HZO (I41/a, No. 88), V_Zr⁰, cell size N_atoms = 24 by HSE06@PBE → calculated maximum bandgap in the neighbourhood of the Fermi energy 5.265 eV, calculated HOMO-LUMO gap 5.265 eV
Ge5SiN8 (Pm, No. 6) by B3LYP → calculated maximum bandgap in the neighbourhood of the Fermi energy 4.508 eV, calculated HOMO-LUMO gap 4.508 eV
Li4H3ZnN3 (Imm2, No. 44) by HSE03 → calculated maximum bandgap in the neighbourhood of the Fermi energy 3.116 eV, calculated HOMO-LUMO gap 3.116 eV
CdB2ZrO6 (R-3), Zn substituting for B, 1 in 8 by GGA-PBE → calculated maximum bandgap in the neighbourhood of the Fermi energy 3.536 eV, calculated HOMO-LUMO gap 0.000 eV
Al2CS (R3m, No. 160), As_S, 1 out of 7 by DFT-LDA → calculated maximum bandgap in the neighbourhood of the Fermi energy 1.026 eV, calculated HOMO-LUMO gap 0.000 eV
In3AlP3As (Pm, No. 6), P_As⁰, cell size N_atoms = 32 by DFT-LDA → calculated maximum bandgap in the neighbourhood of the Fermi energy 0.583 eV, calculated HOMO-LUMO gap 0.583 eV
zinc-blende BeSe (F-43m), Te substituting for Se, 1 in 27 by GGA-PBEsol → calculated maximum bandgap in the neighbourhood of the Fermi energy 2.376 eV, calculated HOMO-LUMO gap 2.376 eV; vs experiment: undoped BeSe (F-43m): band gap 4.0 eV
CdZnSSe (P3m1, No. 156), Ga_Zn, 1 out of 9 by HSE (remark: doubtful: the step to a band edge, which was taken from another method's bands, may not hold here) → calculated maximum bandgap in the neighbourhood of the Fermi energy 0.820 eV, calculated HOMO-LUMO gap 0.000 eV; vs experiment: Cd0.5Zn0.5S0.5Se0.5 (wurtzite, P63mc): band gap 2.43 eV (film, 300 K, optical transmission)
InGa2AlO6 (Cm) by HSE03 → calculated maximum bandgap in the neighbourhood of the Fermi energy 3.753 eV, calculated HOMO-LUMO gap 3.753 eV
GaAlN2 (Pm, No. 6) by HSE06@PBE → calculated maximum bandgap in the neighbourhood of the Fermi energy 4.296 eV, calculated HOMO-LUMO gap 4.296 eV
GeCrTe3, neutral Te-on-Cr antisite in a sheet, 30-atom cell by HSE → calculated maximum bandgap in the neighbourhood of the Fermi energy 0.909 eV, net spin magnetic moment per cell 14 μB, largest local spin magnetic moment μ_spin 3.388 μB
willemite-II Si3N4 (I-43d), Ga substituting for Si, 16.7% Ga by r²SCAN → calculated maximum bandgap in the neighbourhood of the Fermi energy 4.525 eV, calculated HOMO-LUMO gap 0.000 eV; vs experiment: undoped Si3N4 (cubic spinel, Fd-3m): band gap 4.8 eV (powder, soft X-ray absorption and emission spectroscopy)
rubidium calcium fluoride (Pm-3m, No. 221) by HSE06@PBE → calculated maximum bandgap in the neighbourhood of the Fermi energy 8.710 eV, calculated HOMO-LUMO gap 8.710 eV; vs experiment: band gap 10.8 eV (perovskite, impurity luminescence excitation spectrum)
lithium hydroxide, V_O⁰ in a sheet, cell size N_atoms = 24 by HSE03 → calculated maximum bandgap in the neighbourhood of the Fermi energy 4.083 eV, calculated HOMO-LUMO gap 4.083 eV
GaAl4P5 (Imm2, No. 44) by HSEsol → calculated maximum bandgap in the neighbourhood of the Fermi energy 2.187 eV, calculated HOMO-LUMO gap 2.187 eV
AlInO3 (P63/mmc, No. 194), Ti_Al, 1 out of 8 by GGA-PBE → calculated maximum bandgap in the neighbourhood of the Fermi energy 2.332 eV, calculated HOMO-LUMO gap 0.000 eV